Calculated properties

[HSE] D022 MoNi3: bulk modulus B_0 = 258 GPa
[GGA-PBEsol] SrAg2GeSi (I4mm): bulk modulus B_0 = 78 GPa
[GGA-PBEsol] La2AgCu (P4/mmm): bulk modulus B_0 = 58 GPa
[GGA-PBEsol] ordered W0.8Mo0.2C (P-6m2): bulk modulus B_0 = 402 GPa
[HISS] CuAl4 (R-3m): bulk modulus B_0 = 97 GPa
[MACE-MPA-0 (machine-learned potential)] ordered Mg0.75Cd0.125Zn0.125Te (P4/mmm): bulk modulus B_0 = 43 GPa
[rVV10] PNO2F6 (Cmmm): bulk modulus B_0 = 23 GPa
[r²SCAN] WC-type NbN (P-6m2): bulk modulus B_0 = 332 GPa; vs experiment: NbN (hexagonal epsilon-NbN, P63/mmc): bulk modulus 360 GPa (powder, synchrotron XRD in diamond-anvil cell)